Hf₃S₅Se, nanosheet, -0.75% in-plane biaxial strain; HSE06 hybrid DFT; computed band gap 1.73 eV
V₂HfTa₂C₅ (Immm), under biaxial strain of +0.8% in the (010) plane; r2SCAN meta-GGA; energy relative to the unstrained cell 2.939 meV/atom; mean in-plane stress, positive in tension 5.426 GPa
MgCuZnO₃ (P3m1), lattice parameters set to MgCdZnO₃ values; DFT (PBEsol); elastic constant C13 35.07 GPa; elastic constant C33 124.9 GPa; elastic constant C44 33.59 GPa; largest spin moment on one atom 0.450 μB
TiCoCu₂ (P4mm), under biaxial strain of +0.5% in the (001) plane; MACE-MPA-0 (machine-learned potential); volume 12.7 Å³/atom
TaW₆Mo (R3̄m), under +4.5% shear between [0001] and [11̄00]; r2SCAN meta-GGA; mean distance to the nearest neighbour 2.731 Å; shortest distance from W to its first shell of neighbours 2.728 Å; longest distance from W to its first shell of neighbours 2.809 Å
titanium(IV) oxide(B) (C2/m), uniaxial strain ε = -1% along [010]; Buckingham (force field); volume 11.9 Å³/atom; vs experiment: unstrained TiO2 (P42/mnm): volume 10.41 Å³/atom (diffraction)
diindium trisulfide (R3̄m); HSEsol; computed smallest direct gap 1.674 eV; vs experiment: In2S3 (β, tetragonal, spinel type, I41/amd): smallest direct gap 2.03 eV
CdGeO₂Br₂ (Pmm2), under 6 GPa pressure; PBE+D3(BJ); computed smallest direct gap 0.446 eV
Cs₂RbCoO₃ (P2₁3); PBE+U; lattice constant a 9.115 Å
SnSi7 (P-43m); DFT (PBE); lowest optical phonon at the zone centre (negative if imaginary) 96.96 cm⁻¹
Al₃As₂Sb (I4̄m2); DFT-LDA; elastic constant C13 49.63 GPa; elastic constant C33 101.0 GPa; elastic constant C44 48.78 GPa; Poisson's ratio (Hill average) 0.260; Vickers hardness (empirical estimate) 5.801 GPa; longitudinal speed of sound in a polycrystal 5.426 km/s
Zr₄HfO₁₀ (R3̄m); r2SCAN+D3(BJ); computed smallest direct gap 4.297 eV
Cs₂RbTaO₈ (I4̄2m); MACE-MPA-0 (machine-learned potential); elastic constant C44 13.88 GPa
titanium monosilicide (Cmmm), under biaxial strain of +2.25% in the (001) plane; r2SCAN meta-GGA (remark: without LO-TO splitting); highest zone-center phonon frequency 360 cm-1
TiMoN₂ (P6₃/mmc), lattice parameters set to WMoN₂ values; DFT-LDA; density of states within about 0.2 eV of the Fermi level 0.366 states/eV per atom
PtNi3GeSi3 (Pm); DFT (PBE); formation energy -0.47 eV/atom